{"compound": "Hf", "space_group": "No. 225", "method": "GGA-PBEsol", "D(E) averaged from about 0.2 eV below to about 0.2 eV above EF [states/eV per atom]": 1.425, "average band velocity magnitude at EF [10⁵ m/s]": 4.782, "GH [GPa]": 47.50, "isotropic Young's modulus in the Voigt–Reuss–Hill (VRH) scheme [GPa]": 124.5, "C11 [GPa]": 148.0, "C12 [GPa]": 90.27, "measured": "Hf (P63/mmc): shear modulus 55.8 GPa (polycrystal, 293 K); Hf (hexagonal, P63/mmc): Young's modulus 138 GPa (298 K)"}
{"compound": "CuMnAs", "space_group": "No. 25", "system": "+1% biaxial strain in the (001) plane", "method": "GGA-PBE", "D(E) averaged from about 0.2 eV below to about 0.2 eV above EF [states/eV per atom]": 0.616, "spin polarization P close to the Fermi level [%]": 11.71, "maximum local spin moment [μB]": 3.198, "measured": "CuMnAs (Pnma): ordered moment 4.3 μB (for Mn, give or take 0.2, at 6 K, by neutron diffraction, on a single crystal of Cu₀.₉₈Mn₀.₉₆As)"}
{"compound": "Heusler FeCo2In", "space_group": "Fm-3m", "system": "+2% uniaxial strain along [111]", "method": "GGA-PBE", "remark": "doubtful", "D(E) averaged from about 0.2 eV below to about 0.2 eV above EF [states/eV per atom]": 0.358, "spin polarization P close to the Fermi level [%]": 15.05}
{"compound": "Zn3GeO4", "space_group": "No. 8", "system": "on the lattice of Sn3GeO4", "method": "rev-vdW-DF2", "remark": "doubtful", "D(E) averaged from about 0.2 eV below to about 0.2 eV above EF [states/eV per atom]": 0.081}
{"compound": "hexagonal close-packed La", "system": "-2.4% uniaxial strain along [11-20]", "method": "GGA-PBEsol", "D(E) averaged from about 0.2 eV below to about 0.2 eV above EF [states/eV per atom]": 1.796, "average band velocity magnitude at EF [10⁵ m/s]": 3.693, "strain energy [meV atom⁻¹]": 1.624, "stress along the uniaxial loading direction (positive for tension) [GPa]": -0.854}
{"compound": "TaNbVN3", "space_group": "No. 156", "system": "+2% uniaxial strain along [1-100]", "method": "PW91", "D(E) averaged from about 0.2 eV below to about 0.2 eV above EF [states/eV per atom]": 0.120}
{"compound": "ordered HgSe0.5Te0.5", "space_group": "No. 166", "system": "at 0.5 GPa", "method": "GGA-PBE", "D(E) averaged from about 0.2 eV below to about 0.2 eV above EF [states/eV per atom]": 0.596, "average band velocity magnitude at EF [10⁵ m/s]": 6.164}
{"compound": "1T-TiTe2", "system": "+3% biaxial strain in the (0001) plane, other dimensions held", "method": "PBE+D3(BJ)", "D(E) averaged from about 0.2 eV below to about 0.2 eV above EF [states/eV per atom]": 0.476, "average band velocity magnitude at EF [10⁵ m/s]": 3.979, "strain energy [meV atom⁻¹]": 15.11, "mean in-plane stress σ∥ (positive = tensile) [GPa]": 2.964}
{"compound": "MnTe", "space_group": "No. 194", "system": "+1.2% biaxial strain in the (0001) plane", "method": "DFT-LDA", "D(E) averaged from about 0.2 eV below to about 0.2 eV above EF [states/eV per atom]": 1.171, "average band velocity magnitude at EF [10⁵ m/s]": 2.403, "spin polarization P close to the Fermi level [%]": -24.51, "maximum local spin moment [μB]": 1.745, "strain energy [meV atom⁻¹]": 2.177, "mean in-plane stress σ∥ (positive = tensile) [GPa]": 1.864, "measured": "unstrained MnTe (NiAs type, P63/mmc): ordered moment 5 μB (for Mn)"}
{"compound": "ReRu", "space_group": "No. 156", "method": "r²SCAN", "D(E) averaged from about 0.2 eV below to about 0.2 eV above EF [states/eV per atom]": 0.704}
{"compound": "CrW2CN2", "space_group": "No. 38", "system": "+1% uniaxial strain along [100]", "method": "GGA-PBE", "D(E) averaged from about 0.2 eV below to about 0.2 eV above EF [states/eV per atom]": 0.483, "strain energy [meV atom⁻¹]": 2.567, "stress along the uniaxial loading direction (positive for tension) [GPa]": 8.236}
{"compound": "MnCuZnAl", "space_group": "No. 99", "system": "at 12 GPa", "method": "DFT-LDA", "D(E) averaged from about 0.2 eV below to about 0.2 eV above EF [states/eV per atom]": 0.434, "average band velocity magnitude at EF [10⁵ m/s]": 4.175, "spin polarization P close to the Fermi level [%]": -26.53, "maximum local spin moment [μB]": 2.080}